First-principles data

Compound; Space group; Method; Volume [Å³/atom]; measured
ZnTaO3F; #4; r²SCAN+rVV10; 11.6; -
LuPaIr2; #26; r²SCAN; 20.4; -
Mn11SiO24; #65; r²SCAN+U; 9.1; -
PbHfO4; #18; r²SCAN; 12.9; -
Ni8H; Fm-3m; r²SCAN; 9.6; -
Ti2RuCu; #225; r²SCAN; 14.4; -
KCuFe2Se4; #3; r²SCAN; 26.8; -
HfSeS; #156; r²SCAN+rVV10; 23.8; -
TlMoF4; #109; r²SCAN+U; 17.8; -
NaOH; #87; PBE; 14.7; NaOH (P21/m): volume 10.98 Å³/atom (diffraction)
LiV2O5; #11; r²SCAN+U; 13.2; LiV2O5 (Cmcm): volume 12.53 Å³/atom (diffraction)
Sc4Os3Ga5; Amm2; r²SCAN; 16.5; -